{"formula": "Rh2TiGa", "sg": "C2/m, no. 12", "xc": "r2SCAN", "average volume per atom [Å³ per atom]": 14.1}
{"formula": "CaTiTeO6", "sg": "Pna21, no. 33", "xc": "r2SCAN", "average volume per atom [Å³ per atom]": 11.8}
{"formula": "MnAuHg", "sg": "P4mm", "xc": "r2SCAN", "average volume per atom [Å³ per atom]": 18.6}
{"formula": "Nb4Al4Si4C11", "sg": "P3m1, no. 156", "xc": "r2SCAN", "average volume per atom [Å³ per atom]": 11.0}
{"formula": "KInSe2", "sg": "C2/c, no. 15", "xc": "HSE06+D3", "average volume per atom [Å³ per atom]": 29.6, "experimental value": "volume = 31.17 Å³/atom (diffraction)"}
{"formula": "ThCd3P2Se2", "sg": "R3m, no. 160", "xc": "r2SCAN+rVV10", "average volume per atom [Å³ per atom]": 27.1}
{"formula": "Li2Mo3S4", "sg": "P1", "xc": "r2SCAN", "average volume per atom [Å³ per atom]": 16.5}
{"formula": "Ti2TaB6", "sg": "P6/mmm, no. 191", "xc": "r2SCAN", "average volume per atom [Å³ per atom]": 8.7}